Simulation summary

crystal & space group & case & observed & theory & volume [Å³ per atom] \\
\hline
monoclinic Mg$_{2}$CdZnO$_{4}$ & Pm & -2% biaxial strain in the (001) plane & - & SevenNet-l3i5 (machine-learned potential) & 13 \\
Ti2TaNbN4 & Pmm2 & - & - & rVV10 & 10 \\
trigonal Ti$_{4}$Al$_{2}$CN & P$\bar{3}$m1 & -1.5% uniaxial strain along [1-100] & - & PET-OMAD-S (machine-learned potential) & 13 \\
hexagonal LiCo$_{6}$Bi$_{4}$ & P$\bar{6}$m2 & - & - & MACE-MPA-0 (machine-learned potential) & 17 \\
monoclinic SiGe & C2/c & at 0.5 GPa & - & PBE & 22 \\
rhombohedral Ta$_{2}$NbVC$_{3}$ & R3m & - & - & MACE-MPA-0 (machine-learned potential) & 12 \\
tetragonal La$_{2}$TiAlS$_{6}$ & P4/mmm & - & - & MACE-MPA-0 (machine-learned potential) & 21 \\
cubic In$_{4}$AsN$_{3}$ & P$\bar{4}$3m & -1.5% uniaxial strain along [001] & - & GFN1-xTB (tight binding) & 19 \\
monoclinic GaAl$_{2}$P$_{3}$ & Cc & +1.2% biaxial strain in the (010) plane & - & GFN1-xTB (tight binding) & 22 \\
orthorhombic Al$_{4}$P$_{2}$AsSb & Pmm2 & at 4 GPa & - & LDA+SOC & 22 \\
K3TaO8 & I-42m & -0.75% biaxial strain in the (001) plane & - & PBEsol & 15 \\
monoclinic Sb$_{2}$As$_{2}$Se$_{3}$Te$_{3}$ & Pm & -1.2% uniaxial strain along [100] & - & PET-OMAD-S+D3(BJ) (machine-learned potential) & 26 \\
rhombohedral NiFe & R$\bar{3}$m & -1.6% biaxial strain in the (0001) plane & unstrained NiFe (P4/mmm): volume = 11.49 Å³/atom (diffraction) & PBE & 11 \\
orthorhombic SiSn & Pmma & -1.5% biaxial strain in the (001) plane & - & GFN1-xTB (tight binding) & 27 \\
TiNi & P4/nmm & +3% biaxial strain in the (001) plane & unstrained TiNi (P21/m): volume = 13.73 Å³/atom (diffraction) & LDA & 13 \\
hexagonal IrCo$_{7}$ & P$\bar{6}$m2 & -1.5% biaxial strain in the (0001) plane & - & PET-OMat-S (machine-learned potential) & 11 \\
monoclinic Pd$_{2}$Ni$_{2}$GeSi$_{3}$ & Pm & -1% biaxial strain in the (001) plane & - & PBEsol & 13 \\
rhombohedral Ni$_{3}$Fe & R$\bar{3}$m & +0.5% biaxial strain in the (11-20) plane & unstrained Ni3Fe (Pm-3m): volume = 11.14 Å³/atom (diffraction) & PBEsol & 11 \\
tetragonal HfSnO$_{4}$ & P$\bar{4}$m2 & - & - & PBEsol & 11 \\
cubic MoRu$_{2}$Al & Fm$\bar{3}$m & - & - & LDA & 14 \\
tetragonal FeRu & P4/mmm & - & - & SevenNet-l3i5 (machine-learned potential) & 12 \\
GaAl2AsSb2 & Imm2 & at 4.5 GPa & - & PET-OMat-S (machine-learned potential) & 26 \\
monoclinic PtIr$_{3}$GeSi$_{3}$ & Pm & - & - & PET-OMat-S (machine-learned potential) & 15 \\
monoclinic LaYTa$_{2}$O$_{8}$ & C2 & - & - & PBE & 13 \\